{"formula": "cubic Sc6SiGeC2", "sg": "Fm-3m, #225", "case": "biaxially strained by +0.8% in the (001) plane", "xc": "v2-sregTM", "average DOS within approximately ±0.2 eV of the Fermi level [states/eV per atom]": 0.478}
{"formula": "cubic CdInF3", "sg": "Pm-3m, #221", "xc": "GGA-PBEsol", "hole effective mass mh* harmonically averaged over directions [m₀]": 1.894, "Voigt–Reuss–Hill shear modulus [GPa]": 18.38, "Hill-averaged Young's modulus [GPa]": 50.61, "elastic constant C11 [GPa]": 121.9, "elastic constant C12 [GPa]": 41.68}
{"formula": "rhombohedral Ga2In3As4Sb", "sg": "R3m, #160", "case": "biaxially strained by +2% in the (0001) plane", "xc": "rVV10", "E_strain [meV per atom]": 6.654, "mean in-plane stress (negative in compression) [GPa]": 1.793}
{"formula": "tetragonal GeNi3Si2", "sg": "P4mm, #99", "xc": "HSE06", "average DOS within approximately ±0.2 eV of the Fermi level [states/eV per atom]": 0.398}
{"formula": "orthorhombic Ru2BaP2", "sg": "Fmmm, #69", "xc": "GGA-PBEsol", "volume per atom [A^3/atom]": 19}
{"formula": "cubic MgO2", "sg": "Pa-3, #205", "case": "uniaxial strain ε = -1.5% along [001]", "xc": "HSE06", "theoretical E_gap [eV]": 6.6, "measured": "MgO2 (Pa-3): optical gap 4.41 eV (nanostructure, UV-Vis absorption)"}
{"formula": "SrSnO3", "sg": "R-3", "xc": "r²SCAN", "enthalpy of formation [eV/atom]": -2.4}
{"formula": "BaLaTe2", "sg": "R-3m", "case": "+1% biaxial strain in the (0001) plane", "xc": "GGA-PBEsol", "average DOS within approximately ±0.2 eV of the Fermi level [states/eV per atom]": 0.508, "average Fermi velocity [10⁵ m/s]": 5.232, "E_strain [meV per atom]": 1.216, "mean in-plane stress (negative in compression) [GPa]": 0.521}
{"formula": "monoclinic AuAgNi8", "sg": "P2/m, #10", "xc": "r²SCAN", "magnetic moment per atom [μ_B/atom]": 0.6}
{"formula": "CuCd", "sg": "Pnma", "xc": "r²SCAN", "theoretical E_gap [eV]": 0.0}
{"formula": "cubic Rh2HfSc", "sg": "Fm-3m, #225", "xc": "rev-vdW-DF2", "lowest zone-center optical phonon frequency (negative if imaginary) [cm-1]": 130.6}
{"formula": "monoclinic VF5", "sg": "Cc, #9", "case": "P = 0.5 GPa", "xc": "rVV10", "remark": "doubtful: two programs disagree under rVV10", "volume per atom [A^3/atom]": 14, "measured": "VF5 (Pnma) at ambient pressure: volume 14.16 Å³/atom (diffraction)"}